When monoclinic SrCrO$_4$ (temperature: 300) is calculated with HSE06, the HSE06 lattice thermal conductivity along the most conductive direction at 300 K is 1.26 W/(m·K), the average lattice thermal conductivity without isotope scattering at 300 K from the Boltzmann transport equation using HSE06 is 1.14 W/(m·K), the fractional four-phonon scattering rate Γ$_4$/Γ$_{tot}$ of heat-carrying phonons at 300 K from the HSE06 Boltzmann transport equation (BTE) is 25.7 %, the MFP below which phonons contribute 50% of κ$_{lat}$ at 300 K (HSE06, BTE) is 4.5 nm, the aa component of the lattice thermal conductivity tensor at 300 K (phonon Boltzmann equation, DFT-HSE06) is 0.98 W/(m·K) and the BTE-calculated LTC along the b axis at 300 K using HSE06 is 1.17 W/(m·K).
When tetragonal CuFeO$_2$ in I-4m2 is calculated with r2SCAN+U, the net spin moment is 0.00 μ_B/atom. In the lab, CuFeO2 (delafossite, rhombohedral, R-3m) shows a saturation moment per atom of 1.25 μB (powder, in a saturating field, 8 K, pulsed-field magnetization).
We ran r2SCAN on tetragonal ScV$_4$C$_4$H in I4/m and found that its ρ is 5.20 g/cc, its energy above the lowest-energy combination of other phases is 35 meV/atom, its cohesive energy E$_c$ is 6.19 eV/atom and its electronic density of states at the Fermi level N(E$_F$) is 0.40 per eV per atom.
We ran r2SCAN+U on V2Mo3O14 in C2 and found that its calculated smallest direct gap is 1.87 eV.